First-principles data

AlGaTe3 in Cc, no. 9 by DFT-HSE06 => calculated band gap 1.4 eV
KAs in P212121, no. 19 by DFT-HSE06 => calculated band gap 1.3 eV
ClOF8As in Pna21, no. 33 by r2SCAN+rVV10 => calculated band gap 4.2 eV
MnZnSe2 in R3m, no. 160 by DFT-HSE06 => calculated band gap 2.4 eV
NaGaSn2N4 in I-42m by GW (G0W0@HSE06) => calculated band gap 2.0 eV
La2BaSe4 in I-42d, no. 122 by G0W0 with spin-orbit coupling => calculated band gap 3.0 eV
In2Zn2O5 in R3m, no. 160 by DD-RSH-CAM with spin-orbit coupling => calculated band gap 3.5 eV; vs measured: In2Zn2O5 (phase not stated): band gap = 2.8 eV (n-type conducting)
HfNb2C2 in C2/c by DFT-r2SCAN => calculated band gap 0.0 eV
Ti2Sc2O7 in C2/m, no. 12 by DFT-HSE06 => calculated band gap 5.4 eV
antiperovskite Sr3SbN in Pm-3m by DFT-HSE06 => calculated band gap 0.9 eV; vs measured: optical gap = 1.15 eV (at an unstated temperature, by diffuse reflectance, on a powder)
RuMgO4 in Cmcm, no. 63 by DFT-r2SCAN => calculated band gap 1.1 eV
Nb2Ti2SrO6 in P4/mmm, no. 123 by DFT-HSE06 => calculated band gap 0.0 eV
SnSr3I2 in Immm, no. 71 by DFT-HSE06 => calculated band gap 0.5 eV
Pu2LaO6 in Immm, no. 71 by DFT-r2SCAN => calculated band gap 0.0 eV
anti-Ruddlesden-Popper Sr4P2O in I4/mmm, no. 139 by GW (G0W0@HSE06) => calculated band gap 2.6 eV
stannite-type copper magnesium tin sulfide by DFT-HSE06 => calculated band gap 1.5 eV; vs measured: band gap = 1.6 eV
PbVF6 in P-1 by DFT-HSE06 => calculated band gap 3.0 eV
Zn2As2O7 in Fd-3m by GW (G0W0@r2SCAN) => calculated band gap 3.3 eV
Ag3V4O12 in C2 by r2SCAN+U => calculated band gap 0.0 eV
KSbP2S6 in P21, no. 4 by DFT-r2SCAN => calculated band gap 2.5 eV; vs measured: band gap = 2.9 eV (powder, 295 K, UV-vis diffuse reflectance)
GaCdSbS in R3m, no. 160 by DD-r2SCANH with spin-orbit coupling => calculated band gap 0.8 eV
Ni4Zr3Sb4 in I-42m, no. 121 by DFT-PBEsol => calculated band gap 0.6 eV
TiAlN2 in R-3m, no. 166 by DFT-r2SCAN => calculated band gap 0.0 eV
La2MoO6 in I-42m by DFT-HSE06 => calculated band gap 5.0 eV; vs measured: band gap = 3.65 eV (powder, absorption edge from reflection spectrum)